[PET-OMat-S (machine-learned potential)] Nb8Au (I4/mmm, no. 139): mean atomic volume = 18.2 A^3/atom
[HSE06] NbV4Ge (Cmmm, no. 65): mean atomic volume = 14.1 A^3/atom
[HSE06] La6InAgZn4 (I4/mmm, no. 139), uniaxially strained by +2.4% along [001]: mean atomic volume = 28.1 A^3/atom
[vdW-DF2] TaF2Cl2 (P2/c), at 4.5 GPa: calculated bandgap = 0.00 eV
[LDA] RbNa2H3 (Immm, no. 71): mean atomic volume = 16.7 A^3/atom
[PBEsol] LaSc3N4 (P4/mmm), on the lattice of YSc3N4: D(E) averaged from about 0.2 eV below to about 0.2 eV above EF = 0.153 states/eV per atom
[PBEsol] La2PtO2 (I4/mmm, no. 139): formation enthalpy = -2.57 eV per atom
[r2SCAN] NiAs-type TiS, uniaxially strained by -2.4% along [1-100]: average lateral strain = 0.705 %
[MACE-MPA-0 (machine-learned potential)] Ag2AsGaO4 (P-3m1, no. 164): mean atomic volume = 13.6 A^3/atom
[PBEsol+DMFT] D019 Fe3Ga (P63/mmc, no. 194), biaxially strained by +1.6% in the (10-10) plane, cell otherwise fixed: long-time d-shell moment in the paramagnet (maximum over sites) = 1.654 Bohr magnetons, maximum equal-time d-shell moment = 2.271 Bohr magnetons
[MACE-MPA-0 (machine-learned potential)] BaMn2Sn2 (I4/mmm, no. 139), shear strain of +0.75% between the [100] and [001] directions: lowest q = 0 optical phonon frequency ν_opt (minus sign if imaginary) = 30.60 cm^-1
[SCAN+rVV10] Cd3Zr (P4/mmm): mean atomic volume = 20.5 A^3/atom [expt.: volume 20.99 Å³/atom (diffraction)]
[r2SCAN] hcp Hf (P63/mmc), -1% biaxial strain in the (10-10) plane (remark: without LO-TO splitting): maximum zone-center phonon frequency (no LO-TO splitting) = 105 cm^-1
[MACE-MPA-0 (machine-learned potential)] In3Au3AlAs7 (R3m, no. 160): lowest q = 0 optical phonon frequency ν_opt (minus sign if imaginary) = 15.85 cm^-1
[r2SCAN] YNi2In (P63/mmc): D(E) averaged from about 0.2 eV below to about 0.2 eV above EF = 0.677 states/eV per atom
[HISS] CuBC4N4 (P-43m, no. 215), (111) in-plane biaxial strain of -2.4%: calculated minimum vertical band gap = 5.579 eV
[r²SCAN+SOC] Y2PdAg (P4/mmm, no. 123), biaxially strained by +2% in the (110) plane, cell otherwise fixed (remark: doubtful): average Fermi velocity = 5.106 10⁵ m/s, strain energy Es = 9.442 meV per atom
[HISS] RhPd (I41/amd, no. 141): calculated bandgap = 0.00 eV
[HSE06] Ba2Au2Sn (Immm, no. 71), (100) in-plane biaxial strain of -1.5%: lowest q = 0 optical phonon frequency ν_opt (minus sign if imaginary) = 53.59 cm^-1
[PET-MAD-S 1.6 (machine-learned potential)] ordered Mg0.5Zn0.5O (P3m1, no. 156), 2:2 superlattice: mean atomic volume = 11.8 A^3/atom
[SCAN+rVV10] ScSnSbTe4 (R3m, no. 160): electron band mass = 0.21 m₀
[MACE-MPA-0 (machine-learned potential)] Pt2CuZn (P4/mmm, no. 123): formation enthalpy = -0.38 eV per atom
[evGW0@PBEsol] TlGaSSe (C2/m, no. 12): calculated bandgap = 0.95 eV
[r2SCAN] CsLiZn2P2 (P-3m1, no. 164): mass per unit volume = 4.304 g/cm3, average nearest-neighbor distance ⟨dNN⟩ = 2.642 Å, lattice parameter a = 4.070 Å, lattice parameter c = 8.945 Å, mean bond length between the Li site and its 12 nearest neighbours = 2.794 Å
[r²SCAN+SOC] TiCu4Al (Cmmm, no. 65): formation enthalpy = -0.22 eV per atom
[PBEsol+U] CeTeCl (P4/nmm): magnetization M = 0.33 μ_B/atom
[PBEsol] ordered Ta0.75Nb0.25 (Cmcm, no. 63): lowest q = 0 optical phonon frequency ν_opt (minus sign if imaginary) = 86.88 cm^-1, λe-ph = 1.014, electronic MFP λe (T = 300 K) = 2.987 nm
[r2SCAN] NaLiCdTiO4 (I-4, no. 82), (001) in-plane biaxial strain of +3%: static dielectric constant κ = 8.3
[HSE06] Cd2ZnSe2Te (Imm2, no. 44): calculated bandgap = 1.37 eV
[HSE06+D3] SO2 (P212121, no. 19), shear strain of +3% between the [001] and [010] directions: lowest q = 0 optical phonon frequency ν_opt (minus sign if imaginary) = 47.45 cm^-1
[r²SCAN+D3(BJ)] ZrS2 (R-3m), -1% biaxial strain in the (0001) plane: mean atomic volume = 22.6 A^3/atom
[r2SCAN] NaLiZnTe2 (P3m1, no. 156) (remark: without LO-TO splitting): maximum zone-center phonon frequency (no LO-TO splitting) = 344 cm^-1